{"compound": "Rb4AgAu3", "space_group": "Im-3m", "method": "r2SCAN meta-GGA", "volume per atom [Å³ per atom]": 35.1}
{"compound": "CaMnBi₂", "space_group": "P4/nmm", "experiment": "volume 28.05 Å³/atom (diffraction)", "method": "r2SCAN meta-GGA", "volume per atom [Å³ per atom]": 28.3}
{"compound": "RbPaSe₃", "space_group": "Pnma", "method": "r2SCAN+rVV10", "volume per atom [Å³ per atom]": 31.9}
{"compound": "Sc₃ZrSi₈", "space_group": "Pmm2", "method": "r2SCAN meta-GGA", "volume per atom [Å³ per atom]": 16.8}
{"compound": "MgH(BH₄)", "space_group": "P6₁", "method": "r2SCAN meta-GGA", "volume per atom [Å³ per atom]": 12.5}
{"compound": "K₂TcCl₆", "space_group": "Fm3̄m", "method": "r2SCAN meta-GGA", "volume per atom [Å³ per atom]": 26.6}
{"compound": "MgMn6Sn6", "space_group": "P6/mmm", "method": "r2SCAN meta-GGA", "volume per atom [Å³ per atom]": 19.6}
{"compound": "scheelite-type LaAsO₄", "method": "r2SCAN meta-GGA", "volume per atom [Å³ per atom]": 13.3}
{"compound": "V2O5", "space_group": "C2/m", "experiment": "V2O5 (Pmmn): volume 12.80 Å³/atom (292 K, diffraction)", "method": "r2SCAN meta-GGA", "volume per atom [Å³ per atom]": 13.1}
{"compound": "ThPt₆B₃", "space_group": "P6̄m2", "method": "r2SCAN meta-GGA", "volume per atom [Å³ per atom]": 16.0}
{"compound": "KFe₂P₄", "space_group": "I4/mmm", "method": "r2SCAN meta-GGA", "volume per atom [Å³ per atom]": 17.0}
{"compound": "LiDyS₂", "space_group": "P6₃/mmc", "method": "vdW-DF3-opt2", "volume per atom [Å³ per atom]": 20.7}